Formula, Symmetry, System, lab value, Functional, Result
Sr4CdS5, I4/mmm, -, -, HSE, calculated minimum vertical band gap 2.752 eV
Pb4CdS4Te, "I4/m, No. 87", -, -, HSE, calculated minimum vertical band gap 1.527 eV
BaCrO4, "Pnma, No. 62", -, "refractive index = 1.96 (hashemite, at 589 nm, orthorhombic)", r2SCANh, strong-absorption onset (α = 10 μm⁻¹) 3.866 eV; reflectance at 589 nm 13.70 %; index of refraction at 589 nm 2.175; extinction coefficient κ (λ = 589 nm) 0.000; index of refraction at 193 nm 1.981; extinction coefficient κ (λ = 193 nm) 0.972
Ni9AuSn2, "P4/mmm, No. 123", -, -, GGA-PBEsol, stiffness matrix element C13 161.7 GPa; stiffness matrix element C33 261.4 GPa; stiffness matrix element C44 99.43 GPa; largest single-site spin moment (m_max) 0.455 μ_B; ν_VRH 0.329; aggregate compressional wave velocity V_P 5.225 km/s
KNaTl2Cl8, I-4, -2% uniaxial strain along [100], -, PBEsol+D3(BJ), m_e* 0.54 m₀
MgVF6, "C2/m, No. 12", (100) plane strained biaxially by +2%, -, GGA-PBEsol, largest single-site spin moment (m_max) 0.887 μ_B; strain energy E_s 2.650 meV atom⁻¹; average of the two in-plane principal stresses (tension taken as positive) 1.512 GPa
GeAsS3, C2/m, on the lattice of SiAsS3, -, rev-vdW-DF2, reciprocal of the direction-averaged inverse hole effective mass 1.085 m₀; median energy of optical excitations 3.731 eV
Li2YScTe4, Imma, -, -, EV93, reciprocal of the direction-averaged inverse hole effective mass 0.379 m₀
wurtzite ZnTe, -, (11-20) plane strained biaxially by -1.5%, "ZnTe (P63mc): band gap = 2.3 eV (nanostructure, micro-photoluminescence of single nanowires at room temperature)", HSEsol, calculated band-gap energy 2.14 eV
CdHgOTe, "P-4, No. 81", -, -, MACE-MPA-0+D3(BJ) (machine-learned potential), cell volume per atom 24.3 A^3/atom
VMo3, "Fm-3m, No. 225", under 5 GPa pressure, -, optB88-vdW, cell volume per atom 15.0 A^3/atom
NiAuAgIn2, P3m1, -1% uniaxial strain along [11-20], -, r²SCAN, calculated band-gap energy 0.00 eV